[r2SCAN] Al8N5P3 (space group P3m1): theoretical density = 2.884 g/cc, avg. NN distance r_NN = 1.999 Å, lattice constant a = 3.375 Å, unit cell dimension c = 22.11 Å, d_avg (Al site to first-shell neighbours) = 2.056 Å
[LDA] PbH2 (space group Pnma): calculated lowest direct bandgap = 0.894 eV
[PBEsol] GaVC₂ (space group P6₃mc): lattice constant a = 3.294 Å, unit cell dimension c = 10.00 Å, theoretical density = 5.113 g/cc, avg. NN distance r_NN = 1.906 Å
[PET-OMat-S (machine-learned potential)] CoPdTe₄ (space group P2/m), -1.6% biaxial strain in the (001) plane: strain energy = 2.897 meV/atom, average of the two in-plane principal stresses (tension taken as positive) = -1.223 GPa
[HSE06@PBE] WMoSe₄ (space group P6̄m2), -1.2% biaxial strain in the (0001) plane: calculated lowest direct bandgap = 2.069 eV; vs measured: unstrained WMoSe4 (alloy, P63/mmc): smallest direct gap 1.6 eV (80 K, reflectance)
[PET-OMat-S (machine-learned potential)] Ru₂IrNiAl₄ (space group R3̄m): G_VRH = 115.7 GPa, aggregate Young's modulus Y (VRH) = 289.8 GPa, C11 = 352.7 GPa, C12 = 117.6 GPa, C13 = 113.4 GPa, C33 = 362.6 GPa
[optB88-vdW] zinc-blende aluminium phosphide (space group F4̄3m): ν_H = 0.246, H_V (empirical estimate) = 7.619 GPa, longitudinal sound velocity v_l (polycrystalline) = 8.049 km s⁻¹, polycrystalline transverse sound velocity = 4.674 km s⁻¹, θ_D from elastic constants = 561.2 K; vs measured: microindentation hardness 5.5 GPa, Debye temperature 687 K (300 K)
[PBE+D3(BJ)] Sb₂SSeTe (space group R3m): C13 = 26.21 GPa, C33 = 49.06 GPa, C44 = 31.36 GPa, ν_H = 0.240
[r2SCAN] Hf₂WMo₃N₆ (space group P3m1), at 2 GPa: average volume per atom = 10.5 Å³/atom
[BLYP] Sn3SiO8 (space group Cmmm), +3% biaxial strain in the (100) plane, other dimensions held: harmonic mean of the directional hole effective masses = 1.756 m_0
[rSCAN] BaSr₂Ti₂SnO₉ (space group P3m1), +3% biaxial strain in the (11-20) plane, other dimensions held: harmonic mean of the directional hole effective masses = 1.335 m_0
[optB88-vdW] lithium chloride (space group I4/mmm): formation enthalpy = -2.03 eV atom⁻¹; vs measured: LiCl (Fm-3m): formation enthalpy -408.3 kJ/mol, or -2.116 eV per atom (at 298 K)